Calculated properties

formula & space group & case & observed & method & remark & result \\
\hline
hcp Zn & P6$_{3}$/mmc & -2% strain applied along the [0001] axis & - & DFT-r2SCAN & doubtful & ΔE vs. the undeformed cell 2.575 meV/atom \\
orthorhombic tridymite (SiO$_{2}$) & C222$_{1}$ & (100) in-plane biaxial strain of -1.6% & unstrained SiO2 (C2221): volume 15.08 Å³/atom (diffraction) & DFT-PBEsol & - & atomic volume 14.8 Å^3/atom \\
cubic K2 Nb1 O6 Ta1 & Fm-3m & at 2.5 gigapascals & - & DFT-r2SCAN & - & theoretical min. direct gap 2.180 eV \\
rhombohedral Ir4 Li2 Sc1 Ta1 & R-3m & - & - & DFT-PBEsol & doubtful: it includes the strain energy of another functional's geometry & ΔH$_{f}$ -0.47 eV per atom \\
CoNiGeSi & Pm & -1% biaxial strain in the (001) plane & - & PET-OMat-S (machine-learned potential) & - & atomic volume 12.6 Å^3/atom \\
orthorhombic Ni1 Pd1 Si2 & Pmc2$_{1}$ & -1% strain applied along the [001] axis & - & DFT-PBEsol & - & maximum distance from Pd to its first-shell neighbors 2.776 Å; average strain perpendicular to the loading direction 0.320 % \\
ZB GaAs & - & (110) in-plane biaxial strain of +1.5% & - & MACE-MPA-0 (machine-learned potential) & - & lowest Γ-point phonon frequency excluding acoustic modes (imaginary reported as negative) 237.9 cm^-1 \\
rhombohedral C1 Si1 Ta1 V1 & R3m & (0001) in-plane biaxial strain of +0.75% & - & MACE-MPA-0 (machine-learned potential) & - & atomic volume 13.1 Å^3/atom \\
cubic Se1 Sr1 & Fm-3m & - & smallest direct gap 4.47 eV (NaCl type, single crystal, 2 K, direct gap at X point) & DFT (LDA) & - & theoretical min. direct gap 2.481 eV \\
cubic Cd1 Cl8 Na6 & Fm-3m & - & - & PET-MAD-S 1.6 (machine-learned potential) & - & ΔH$_{f}$ -1.97 eV per atom \\
trigonal Cd1 Hg1 Mg1 Te3 & P3m1 & - & - & PET-MAD-S 1.6 (machine-learned potential) & - & lowest Γ-point phonon frequency excluding acoustic modes (imaginary reported as negative) 13.89 cm^-1 \\
monoclinic Ca1 Ga4 O7 & C2/c & under biaxial strain of +2% in the (001) plane, other dimensions fixed & - & PBE+D3 & - & theoretical min. direct gap 2.250 eV \\
trigonal Al7 Ga1 N8 & P3m1 & at 4.5 gigapascals & - & PBE0@PBE & - & theoretical min. direct gap 5.545 eV \\
As1 Cl1 Fe2 & - & nanosheet & - & DFT-PBEsol & doubtful & work function 5.25 eV \\
Mo2 S3 Se1 & - & nanosheet & - & PBE0@PBE & doubtful & electron affinity (EA) 3.57 eV \\
Rb2TiF6 & P-3m1 & - & - & LDA+U & - & atomic volume 14.5 Å^3/atom \\
rhombohedral Cd2 S1 Se1 & R3m & (0001) in-plane biaxial strain of +3% & - & HSE06@PBE & - & theoretical E$_{g}$ 1.47 eV \\
MgZn2O3 & P63mc & - & - & PBE+D3 & - & atomic volume 12.1 Å^3/atom \\
trigonal La5 O9 Y1 & P3m1 & - & - & DFT-r2SCAN & - & theoretical min. direct gap 4.308 eV \\
NiCu2Zn & P4/mmm & - & - & DFT (LDA) & - & electronic DOS in a window of about ±0.2 eV centered on the Fermi energy 0.262 states/eV per atom; average v$_{F}$ 6.661 10⁵ m/s \\
trigonal Al1 Ga1 In1 N3 & P3m1 & - & - & PBE+D3 & - & atomic volume 12.6 Å^3/atom \\
monoclinic Ge5 N8 Sn1 & Pm & under biaxial strain of +2.4% in the (001) plane, other dimensions fixed & - & DFT-PBEsol & - & effective mass of electrons 0.19 mₑ \\
BaCd4La & F-43m & -1.5% uniaxial strain along [001] & - & PET-OMAD-S (machine-learned potential) & - & ΔE vs. the undeformed cell 0.979 meV/atom; uniaxial stress (tension positive) -0.799 GPa \\
monoclinic Cd2 O7 P1 V1 & P2$_{1}$ & - & - & PBE+U & - & atomic volume 13.8 Å^3/atom \\